Pt2GeSi (010) [P21/m, No. 11], 7.3 Å thin film; GGA-PBE; DOS within ~0.2 eV of EF 0.374 states/eV per atom
ScHO2 [Cmc21, No. 36], freestanding sheet, 1L; r²SCAN+D3(BJ); CBM effective mass 0.83 m_e
WP (tungsten phosphide) [P-6m2, No. 187], (11-20)-oriented surface, 11.3 Å thin film; GGA-PBEsol; surface energy per unit area 2.63 J m⁻²
D023 zirconium trialuminide [I4/mmm, No. 139]; PET-OMAD-S (machine-learned potential); volume 17.0 A^3/atom; vs expt.: volume = 17.26 Å³/atom (diffraction)
Ga2TeSe [P-3m1, No. 164], freestanding sheet, 3 ML; DFT-LDA (remark: doubtful); ionization potential (IP) 5.03 eV
Sn4ZnMgO10 [Amm2, No. 38], In_Sn (site 1 of 2), substitution level 1/12; PBE+D3(BJ) (remark: doubtful); net spin magnetization integrated over the cell 0.997 μB
Ga4PN3 [P-43m, No. 215]; r2SCAN meta-GGA; formation energy -0.39 eV/atom
W2Ta [Fmmm, No. 69]; DFT-LDA; DOS within ~0.2 eV of EF 0.436 states/eV per atom; average Fermi velocity 8.217 10⁵ m/s